DFT results

formula & space group & case & method & remark & V/N [Å^3/atom] & experiment \\
\hline
Li2CdSiS2Te2 & C2 & - & r²SCAN & - & 25 & - \\
Au8In2Bi & No. 2 & (100)-plane biaxial strain: +0.8% & MACE-MPA-0 (machine-learned potential) & doubtful & 21 & - \\
tetragonal U3Si & - & (100)-plane biaxial strain: +1.6% & HSE & - & 19 & unstrained U3Si (I4/mcm): volume 19.77 Å³/atom (diffraction) \\
NaTi2Cl6 & No. 162 & - & GGA-PBEsol & doubtful: it relaxed to a cell whose proportions differ from the given one's by over 8% & 23 & - \\
PS2 & No. 5 & - & PET-MAD-S 1.6+D3(BJ) (machine-learned potential) & - & 24 & - \\
VGe2 & No. 180 & (0001)-plane biaxial strain: -1% & GGA-PBEsol & - & 14 & - \\
Pt2Co3Rh & No. 25 & - & r²SCAN & - & 13 & - \\
Ti3Pd2NiGa2Al & No. 38 & - & r²SCAN & - & 15 & - \\
Co2PtSiGe & No. 38 & under 6 GPa & PET-OMat-S (machine-learned potential) & - & 14 & - \\
C5H4Br2OS2 & C2/c & - & r2SCAN+D3(BJ)-ATM & - & 15 & volume 15.00 Å³/atom (100 K, diffraction) \\
MnPd2Ga & No. 139 & - & MACE-MPA-0 (machine-learned potential) & - & 15 & - \\
wurtzite GaAs & P63mc & - & PET-OMAD-S (machine-learned potential) & - & 23 & GaAs (F-43m): volume 22.59 Å³/atom (diffraction) \\
TiPt2Al5 & No. 139 & - & HSE12 & - & 15 & - \\
rhombohedral Bi2Te3 & No. 166 & - & LDA & - & 33 & volume 33.87 Å³/atom (diffraction) \\
Ag2SnCl6 & No. 148 & (0001)-plane biaxial strain: -1% & PET-OMAD-S+D3(BJ) (machine-learned potential) & - & 22 & - \\
KFeO6I & No. 149 & under 5 GPa & r²SCAN & - & 13 & - \\